First-principles data

With DFT-r2SCAN, we obtain for the (10-11) facet of Zr9CoPd9Pb8Bi [P31m] a γ_surf of 1.48 J m-2. Calculations on La2AlTaO4N2 [I4/mmm] with DFT-HSE06 yield a theoretical smallest direct band-gap energy E_g,dir of 3.07 eV, a density ρ of 7.95 g/cm^3 and a formation energy ΔE_cp relative to the most competing phases of 134 meV/atom. Calculations on CaMn2F6 [I4/mmm] with r2SCAN+U yield a magnetic moment per atom of 0.00 Bohr magnetons per atom. With DFT-r2SCAN, we obtain for BaMn4F12 [P4/mmm] a density ρ of 3.75 g/cm^3, a formation energy ΔE_cp relative to the most competing phases of 15 meV/atom, an energy of cohesion of 4.61 eV per atom and an electronic density of states at the Fermi level N(E_F) of 0.15 per eV per atom. With DFT-r2SCAN, we obtain for Co2BeZn [P-6m2] a rigidity modulus of 60 GPa and a Young's modulus of 159 GPa. Calculations on In4AlP5 [I-4] (light: lamp, lifetime: 1, gap: HSE06, bands: semilocal) with AMSET (on r2SCAN's bands) yield an electron mobility μ_n in the solar cell of 1645.7 cm² V⁻¹ s⁻¹ and a hole mobility μ_p in the solar cell of 114.8 cm² V⁻¹ s⁻¹. With DFT-r2SCAN, we obtain for Hf2Ag3B3 [Imm2] a theoretical band gap of 0.00 eV. Calculations on WRu [Pmma] (no spin) with DFT-r2SCAN yield a cell volume per atom of 14.7 Å3/atom. With DFT-PBEsol, we obtain for NiNbN2 [R-3m] an E_f of -0.40 eV per atom. Calculations on ScCoPdIn [P4/nmm] with DFT-r2SCAN yield a cell volume per atom of 16.4 Å3/atom. With r2SCAN+U, we obtain for BaHfO2(O2) [P42/mmc] a theoretical band gap of 3.18 eV. With DFT-r2SCAN, we obtain for DyFeO3 [R3c] an E_f of -2.79 eV per atom. In experiments on DyFeO3 (Pnma), the formation enthalpy is -1370 kJ/mol (298.15 K, solid-state electrochemical cells and DSC). With DFT-r2SCAN, we obtain for Mg2Hf3Ta2N8H2 [Fmmm] a cell volume per atom of 10.2 Å3/atom. Calculations on Sr2Lu2O5 [P21/m] with DFT-r2SCAN yield a theoretical smallest direct band-gap energy E_g,dir of 3.67 eV. With DFT-r2SCAN, we obtain for Ti2CoPd5 [Cmcm] a magnetic moment per atom of 0.10 Bohr magnetons per atom. Calculations on L-SbOF with diffusion Monte Carlo on cohesion (with LDA's fixed nodes) yield an atomisation energy per atom calculated with diffusion QMC of 4.00 eV per atom.